Calculated properties

rhombohedral ZnFeCl4 (R-3m, rhombohedral) by r2SCAN+U+rVV10 (remark: the magnetic order is undecided) => largest atomic magnetic moment 3.62 Bohr magnetons, saturation magnetisation μ_0M_s 0.37 T, lowest energy among non-FM spin configurations, referenced to FM 0.0 meV per magnetic atom
orthorhombic Ba2Cu2ZnSe4 (Fddd, orthorhombic) by HSE06 => calculated electronic band gap 1.59 eV
LaLu3O6 (P63/m) by r2SCANh => calculated smallest direct band-gap energy E_g,dir 4.95 eV, volumetric mass density 8.30 g/cm^3
cubic Sr2LuSbO6 (Fm-3m, cubic) by PBEsol, harmonic => lowest Γ-point optical phonon frequency (PBEsol, negative if imaginary) -170 cm⁻¹, highest Γ-point phonon frequency without LO-TO splitting (PBEsol) 802 cm⁻¹, PBEsol frequency of the softest cell-doubling mode (negative values denote imaginary modes) -157 cm⁻¹, largest imaginary phonon frequency from PBEsol (shown as negative, 0 if none) -170 cm⁻¹, ω_max (PBEsol phonons) 803 cm⁻¹, octahedral tilt mode frequency (PBEsol, negative if imaginary) -170 cm⁻¹
monoclinic CuMnBr4 (P2/m, monoclinic) by r2SCAN+U+rVV10 => ΔE_f -0.78 eV per atom
rhombohedral Cs2U3Si2O13 (R-3m, rhombohedral) by r2SCAN => volumetric mass density 6.01 g/cm^3, atomization energy per atom 6.34 eV per atom
BaMg3S4 (I-42m) by r2SCANh => net magnetization 0.00 μ_B/atom
EuTcH8 (C2/m), species: H2 by r2SCAN => mean ΔE for complete H2 loss 0.72 eV per molecule, relative mass loss Δm/m_0 on full H2 removal 3.13 %
orthorhombic Cs2TiS3 (Cmcm, orthorhombic) by HSEsol => ΔE_f -1.56 eV per atom
rhombohedral Au2CdSn7 (R3m, rhombohedral) by r2SCAN => V/N 29.7 Å3/atom
orthorhombic WIrSi (Pnma, orthorhombic) by PBE => volumetric mass density 15.56 g/cm^3, decomposition energy (negative if stable) 80 meV atom⁻¹, atomization energy per atom 7.14 eV per atom, N(E_F) 0.45 per eV per atom
LaIrSi (I41md) by r2SCAN => V/N 21.8 Å3/atom; vs measured: LaIrSi (P213): volume 21.47 Å³/atom (diffraction)
hexagonal NdVGe3 (P63/mmc, hexagonal) by r2SCAN => V/N 19.2 Å3/atom
orthorhombic Cu2MnCl6 (Pnnm, orthorhombic) by r2SCAN+rVV10 => largest atomic magnetic moment 4.25 Bohr magnetons, saturation magnetisation μ_0M_s 0.19 T, abs(P(E_F)) 100 %, lowest energy among non-FM spin configurations, referenced to FM 7.4 meV per magnetic atom
trigonal LiCrS2 (P-3m1, trigonal) by PBE => net magnetization 0.00 μ_B/atom
spinel Dy2CdS4 by r2SCAN+rVV10 (remark: 4f moments left out) => net magnetization 0.00 μ_B/atom